Calculations on Be<sub>2</sub>F<sub>7</sub>In (C2, monoclinic) with GGA-PBE yield a net moment of 0.0 μB per atom.

Calculations on BaFeAlO4 (Pm) with r2SCAN+U yield a density of 4.33 g/cm³ and an energy above competing phases of 17 meV/atom.

Calculations on BiInSe3 (Pnma) with r2SCAN+rVV10 yield a net moment of 0.0 μB per atom.

Experimentally, CoLaOP (P4/nmm) has a band gap of 0 eV (metallic, no gap). With PBEsol+DMFT at 600 K with a fixed double counting, paramagnetic, we obtain for CoLaOP (P4/nmm, tetragonal) (double counting: fixed, kelvin: 600) a paramagnet's gap by DMFT of 0.0 eV, a mass enhancement by DMFT of 1.5, an electronic heat capacity coefficient γ by DMFT, per formula unit of 7.5 mJ/(mol K²), a paramagnet's largest lasting local moment along one axis by DMFT of 0.3 μB and a largest instantaneous local moment along one axis by DMFT of 1.41 μB.

Calculations on CuErS<sub>2</sub> (Pnma, orthorhombic) with r²SCAN (remark: 4f moments left out) yield a net moment of 0.0 μB per atom.

When Te3Tm (Cmcm) is measured, the volume is 28.79 Å³/atom (300 K, diffraction). With GGA-PBE, we obtain for Te<sub>3</sub>Tm (Cmcm, orthorhombic) a volume of 31 Å³ per atom.

With r2SCAN+D4, we obtain for AlClO (Pca2<sub>1</sub>, orthorhombic) a net moment of 0.0 μB per atom.

Measurements on I3V (phase not stated) find a band gap of 0.7 eV. With HSE, we obtain for I<sub>3</sub>V (P-1, triclinic) a band gap by HSE06 of 1.61 eV.

Calculations on NiMn2(BO3)2 (P21212) with r2SCAN+U yield a volume of 10 Å³ per atom.

Calculations on AlInP<sub>2</sub> (I-42d, tetragonal) with r2SCAN+rVV10 yield a theoretical gap's slope with the logarithm of the volume of 1.49 eV, a gap's slope with pressure of -18.4 meV per GPa and a theoretical least direct gap's slope with the logarithm of the volume of 1.49 eV.

Calculations on LaRu<sub>4</sub>Si<sub>4</sub> (P4<sub>2</sub>/n, tetragonal) with the learned potential PET-MAD, at its own relaxed structure and not DFT's yield a volume by a learned potential of 16.48 Å³ per atom, a formation energy by a learned potential of -0.692 eV per atom and an energy above rivals by a learned potential of 120 meV per atom.

Calculations on NaO<sub>2</sub>Sc (Fd-3m, cubic) with r²SCAN yield a density of 3.61 g/cm³, an energy above competing phases of 14 meV/atom and a cohesive energy of 5.80 eV/atom.

Calculations on CrReF6 (P-1) with r2SCAN+U yield a largest atomic moment of 3.12 μB, a magnetisation of 0.11 T and a lead of parallel spins over the best other order of -49 meV per magnetic atom.

Calculations on LiCuGe (I41/amd) with r²SCAN yield an energy of formation of -0.2 eV per atom.

Calculations on CoHO<sub>2</sub> (Pnnm, orthorhombic) (spin polarization neglected) with r2SCAN+U yield a shear modulus of 160 GPa and a Young's modulus of 398 GPa.

Calculations on KPt2IrS6 (C2/m) with r²SCAN yield an energy of formation of -0.7 eV per atom.

With r²SCAN, we obtain for UFeB2 (Pnma) a net moment of 0.4 μB per atom.

Calculations on O<sub>5</sub>Pb<sub>2</sub>W (C2/m, monoclinic) with r²SCAN yield a density of 7.98 g/cm³, an energy above competing phases of 3 meV/atom and a cohesive energy of 5.35 eV/atom.

Calculations on Cl<sub>6</sub>SiTl<sub>2</sub> (Fm-3m, cubic) with r²SCAN yield a theoretical least direct gap of 3.60 eV.

With r2SCAN+U, we obtain for CrMn<sub>2</sub>O<sub>6</sub>W (P1, triclinic) a density of 6.75 g/cm³ and an energy above competing phases of 84 meV/atom.

Calculations on Fe(OH)3 (Pm) with r2SCAN+rVV10 yield a volume of 8 Å³ per atom.

Calculations on double perovskite Ca<sub>2</sub>FeIrO<sub>6</sub> with r²SCAN yield a volume of 11 Å³ per atom.

With r²SCAN, we obtain for B<sub>2</sub>InNdRh<sub>6</sub> (P4/mmm, tetragonal) (remark: 4f moments left out; the magnetic order is undecided) a net moment of 0.1 μB per atom.

Calculations on CuInP<sub>2</sub>S<sub>6</sub> (Cc, monoclinic) with GGA-PBE yield a net moment of 0.0 μB per atom.

With HSE, we obtain for HgLi<sub>3</sub>Se<sub>3</sub>Tl (P222<sub>1</sub>, orthorhombic) a theoretical band gap of 1.6 eV.

Calculations on FeNa<sub>3</sub>O<sub>2</sub> (C2/m, monoclinic) with r²SCAN yield a theoretical least direct gap of 0.99 eV.

In the lab, Mg4Nb2O9 (P-3c1) shows a formation enthalpy of -4424 kJ/mol (powder, DSC heat of reaction of MgO with Nb2O5). Calculations on Mg<sub>4</sub>Nb<sub>2</sub>O<sub>9</sub> (P-3c1, trigonal) with r²SCAN yield an energy of formation of -3.0 eV per atom.

Calculations on KH (Fm-3m) with GGA-PBE yield a theoretical band gap of 3.4 eV.

Measurements on NTh (Fm-3m) find a superconducting temperature of 3.2 K. With anisotropic Eliashberg theory in PBEsol, we obtain for rock-salt NTh (Fm-3m, cubic) a superconducting temperature by anisotropic Eliashberg theory of 1.3 K.

When HfO3Sr (Pnma) is measured, the band gap is 6.1 eV (film, spectroscopic ellipsometry). Calculations on tetragonal perovskite HfO<sub>3</sub>Sr with HSE yield a theoretical least direct gap of 5.78 eV.

Calculations on ClO<sub>4</sub>PTi (P4/nmm, tetragonal) with HSE yield a theoretical band gap of 4.2 eV.

With HSE, we obtain for Au<sub>2</sub>BiInO<sub>4</sub> (C2/c, monoclinic) a theoretical least direct gap of 2.40 eV.